{"compound": "TaF₄ (tantalum(IV) fluoride)", "space_group": "I4/mmm", "system": "(001) biaxial strain, ε = -2%", "method": "r²SCAN+D3(BJ)", "remark": "without LO-TO splitting", "top optical phonon [cm⁻¹]": 607}
{"compound": "Ag₂SbAlS₄", "space_group": "I-4", "method": "BEEF-vdW", "volume [Å³ per atom]": 25.2}
{"compound": "SnZr₃S₈", "space_group": "C2/m", "method": "r²SCAN+D3(BJ)", "volume [Å³ per atom]": 22.9}
{"compound": "CdTe (cadmium(II) telluride)", "space_group": "C2", "method": "PBEsol", "lattice constant a [Å]": 7.834, "lattice constant b [Å]": 4.526, "lattice constant c [Å]": 10.26, "density [g/cm³]": 6.574, "mean distance to the nearest neighbour [Å]": 2.833, "mean distance from Te to its 4 nearest neighbours [Å]": 2.836, "experiment": "CdTe (F-43m): density 5.85 g/cm³ (polycrystal, hot-pressed)"}
{"compound": "SiO₂ (silicon(IV) oxide)", "space_group": "I4₁/amd", "method": "PBEsol", "volume [Å³ per atom]": 8.6, "experiment": "SiO2 (P3221): volume 12.55 Å³/atom (diffraction)"}
{"compound": "CrFe₅Ir₂N₂", "space_group": "I4/mmm", "method": "HSE06", "remark": "doubtful", "largest spin moment on one atom [μB]": 3.184}
{"compound": "Cu₅In", "space_group": "C2/m", "system": "(001) biaxial strain, ε = -3%", "method": "PET-OMat-S (machine-learned potential)", "remark": "without LO-TO splitting", "top optical phonon [cm⁻¹]": 234}
{"compound": "PtAl₅", "space_group": "C2/m", "method": "PBEsol", "density of states within about 0.2 eV of the Fermi level [states/eV per atom]": 0.334, "shear modulus (Hill average) [GPa]": 51.57, "Young's modulus (Hill average) [GPa]": 134.6, "Drude plasma energy (mean over directions) [eV]": 6.960, "resistivity times mean free path, ρλ (mean over directions) [10⁻¹⁶ Ω m²]": 10.17, "Poisson's ratio (Hill average)": 0.305}
{"compound": "InCuSnS₃", "space_group": "P2₁/m", "method": "HSE06", "energy of formation [eV per atom]": -0.44}
{"compound": "BaGa₂Te₄", "space_group": "Cccm", "system": "constrained to the SrGa₂Te₄ lattice", "method": "PBEsol", "lowest optical phonon at the zone centre (negative if imaginary) [cm⁻¹]": 21.54}
{"compound": "HgZnTe₂", "space_group": "Cm", "method": "HSE06", "mean distance from Hg to its 4 nearest neighbours [Å]": 2.828}
{"compound": "Be₂SrAs₂", "space_group": "P-3m1", "method": "PET-MAD-S 1.6 (machine-learned potential)", "bulk modulus [GPa]": 65}
{"compound": "BiCuSeO", "space_group": "P4/nmm", "method": "TASK", "calculated band gap [eV]": 1.03, "experiment": "band gap 0.82 eV (powder, infrared diffuse reflectance)"}
{"compound": "CaZnAgGa", "space_group": "F-43m", "method": "PBEsol", "remark": "without LO-TO splitting", "top optical phonon [cm⁻¹]": 230}
{"compound": "RbKSe6At2", "space_group": "R3", "method": "AK13", "remark": "doubtful", "hole mass (harmonic mean over directions) [m_e]": 0.925}
{"compound": "KNaYScTe₄", "space_group": "P2/m", "method": "RS-DDH", "calculated band gap [eV]": 1.81}
{"compound": "HgSiF₆ (mercuric silicofluoride)", "space_group": "R-3", "system": "constrained to the HgGeF₆ lattice", "method": "PBE0", "calculated smallest direct gap [eV]": 6.215}
{"compound": "TaPt8", "space_group": "I4/mmm", "method": "PBEsol", "calculated band gap [eV]": 0.00}
{"compound": "Ba₂Sn₃O₈", "space_group": "C2/m", "system": "(001) biaxial strain, ε = -1.5%", "method": "r²SCAN", "lowest optical phonon at the zone centre (negative if imaginary) [cm⁻¹]": 91.67}
{"compound": "Sn₃O₄ (tritin tetraoxide)", "space_group": "P2₁/c", "system": "(100) biaxial strain, ε = +2.4%", "method": "r²SCAN+rVV10", "volume [Å³ per atom]": 16.7}
{"compound": "Na3PO4", "space_group": "I-42m", "method": "HSE06+BSE", "binding energy of the lowest direct exciton [eV]": 1.300, "refractive index at 589 nm with excitons": 1.567, "experiment": "Na3PO4 (P-421c): refractive index 1.508 (at 589 nm, greatest principal value)"}
{"compound": "NbPd₂P₂", "space_group": "P-3m1", "method": "r²SCAN+rVV10", "volume [Å³ per atom]": 15.6}
{"compound": "NbWRu6Si4", "space_group": "I4/mmm", "system": "at 6 GPa", "method": "PBEsol", "change in volume [%]": -1.990}
{"compound": "Ga₂AlSb₂As", "space_group": "Imm2", "method": "PBEsol", "remark": "without LO-TO splitting", "top optical phonon [cm⁻¹]": 326}